{"formula": "zinc selenide", "sg": "R3m", "experiment": "ZnSe (F-43m): density 5.265 g/cm³", "xc": "hybrid DFT (HSE06)", "unit cell dimension a [angstrom]": 4.026, "lattice constant c [angstrom]": 39.54, "D_calc [g cm⁻³]": 5.182, "average nearest-neighbor distance [angstrom]": 2.466, "shortest Zn nearest-neighbour distance [angstrom]": 2.465, "distance from zinc to the furthest atom in its first coordination sphere [angstrom]": 2.474}
{"formula": "AuCu3Pd", "sg": "Cm", "xc": "DFT (r2SCAN)", "unit cell dimension a [angstrom]": 8.277, "unit-cell parameter b [angstrom]": 3.818, "lattice constant c [angstrom]": 5.856, "D_calc [g cm⁻³]": 12.15, "average nearest-neighbor distance [angstrom]": 2.597, "interaxial angle β in the conventional cell [deg]": 133.1}
{"formula": "Sr2RuFeO6", "sg": "C2/m", "case": "+1% uniaxial strain along [100]", "xc": "hybrid DFT (HSE06)", "remark": "doubtful: a label or description may not fit the structure that was computed", "unit cell dimension a [angstrom]": 9.572}
{"formula": "Mg2PbSe2SnTe2", "sg": "P3m1", "case": "biaxially strained by -1% in the (0001) plane", "xc": "hybrid DFT (HSE06)", "unit cell dimension a [angstrom]": 4.215, "lattice constant c [angstrom]": 16.39, "D_calc [g cm⁻³]": 5.186, "average nearest-neighbor distance [angstrom]": 2.753, "shortest Mg nearest-neighbour distance [angstrom]": 2.553, "distance from magnesium to the furthest atom in its first coordination sphere [angstrom]": 2.926}
{"formula": "Al5CoIr4", "sg": "P4/mmm", "case": "biaxially strained by +1.2% in the (001) plane", "xc": "DFT (r2SCAN)", "unit cell dimension a [angstrom]": 3.005, "lattice constant c [angstrom]": 14.65, "D_calc [g cm⁻³]": 12.08, "average nearest-neighbor distance [angstrom]": 2.564, "shortest Ir nearest-neighbour distance [angstrom]": 2.586, "distance from iridium to the furthest atom in its first coordination sphere [angstrom]": 3.005}
{"formula": "Co3FeZn4", "sg": "P4/mmm", "case": "biaxially strained by -1.5% in the (001) plane", "xc": "DFT (r2SCAN)", "unit cell dimension a [angstrom]": 2.576, "lattice constant c [angstrom]": 14.58, "D_calc [g cm⁻³]": 8.481, "average nearest-neighbor distance [angstrom]": 2.564, "shortest Zn nearest-neighbour distance [angstrom]": 2.559, "distance from zinc to the furthest atom in its first coordination sphere [angstrom]": 2.619}
{"formula": "WVTe4", "sg": "Cm", "xc": "r2SCAN+rVV10", "unit cell dimension a [angstrom]": 14.29, "unit-cell parameter b [angstrom]": 3.495, "lattice constant c [angstrom]": 6.367, "D_calc [g cm⁻³]": 8.277, "average nearest-neighbor distance [angstrom]": 2.700, "interaxial angle β in the conventional cell [deg]": 109.9}
{"formula": "Ti2W10Al3Cu", "sg": "Fmm2", "xc": "DFT (r2SCAN)", "unit cell dimension a [angstrom]": 9.977, "unit-cell parameter b [angstrom]": 9.987, "lattice constant c [angstrom]": 9.816, "D_calc [g cm⁻³]": 14.12, "average nearest-neighbor distance [angstrom]": 2.545, "shortest Cu nearest-neighbour distance [angstrom]": 2.728}
{"formula": "MoIr2Co", "sg": "Cmcm", "xc": "DFT-PBEsol", "unit cell dimension a [angstrom]": 5.380, "unit-cell parameter b [angstrom]": 9.266, "lattice constant c [angstrom]": 4.260, "D_calc [g cm⁻³]": 16.86, "average nearest-neighbor distance [angstrom]": 2.609}
{"formula": "Ta3W13", "sg": "Amm2", "xc": "DFT (r2SCAN)", "unit cell dimension a [angstrom]": 6.384, "unit-cell parameter b [angstrom]": 9.033, "lattice constant c [angstrom]": 9.040, "D_calc [g cm⁻³]": 18.68, "average nearest-neighbor distance [angstrom]": 2.750, "shortest W nearest-neighbour distance [angstrom]": 2.732}
{"formula": "Ba2NiPdSb2", "sg": "P-6m2", "case": "biaxially strained by -1.2% in the (0001) plane", "xc": "DFT-PBEsol", "unit cell dimension a [angstrom]": 4.412, "lattice constant c [angstrom]": 9.865, "D_calc [g cm⁻³]": 6.822, "average nearest-neighbor distance [angstrom]": 2.874, "shortest Pd nearest-neighbour distance [angstrom]": 2.547, "distance from palladium to the furthest atom in its first coordination sphere [angstrom]": 2.547}
{"formula": "NbNi2Al8", "sg": "Immm", "xc": "DFT (r2SCAN)", "unit cell dimension a [angstrom]": 3.846, "unit-cell parameter b [angstrom]": 7.171, "lattice constant c [angstrom]": 11.77, "D_calc [g cm⁻³]": 4.359, "average nearest-neighbor distance [angstrom]": 2.576, "shortest Ni nearest-neighbour distance [angstrom]": 2.521}
{"formula": "CuNpOP", "sg": "P4/nmm", "experiment": "a = 3.773 Å (single crystal, 100 K, single-crystal X-ray diffraction)", "xc": "DFT-PBEsol", "unit cell dimension a [angstrom]": 3.711, "lattice constant c [angstrom]": 8.063, "D_calc [g cm⁻³]": 10.39, "average nearest-neighbor distance [angstrom]": 2.305, "shortest O nearest-neighbour distance [angstrom]": 2.267, "distance from oxygen to the furthest atom in its first coordination sphere [angstrom]": 2.267}
{"formula": "BaScCuS3", "sg": "Cmcm", "xc": "DFT (r2SCAN)", "unit cell dimension a [angstrom]": 3.896, "unit-cell parameter b [angstrom]": 13.44, "lattice constant c [angstrom]": 9.811, "D_calc [g cm⁻³]": 4.421, "average nearest-neighbor distance [angstrom]": 2.490}
{"formula": "C5Mo2Ta2Zr", "sg": "C2/m", "case": "biaxially strained by +1% in the (100) plane", "xc": "DFT (r2SCAN)", "unit cell dimension a [angstrom]": 10.49, "unit-cell parameter b [angstrom]": 3.189, "lattice constant c [angstrom]": 7.937, "D_calc [g cm⁻³]": 10.18, "average nearest-neighbor distance [angstrom]": 2.156, "shortest Zr nearest-neighbour distance [angstrom]": 2.279}
{"formula": "Fe2Ga3", "sg": "P-3m1", "xc": "DFT-PBEsol", "unit cell dimension a [angstrom]": 4.087, "lattice constant c [angstrom]": 4.879, "D_calc [g cm⁻³]": 7.549, "average nearest-neighbor distance [angstrom]": 2.395}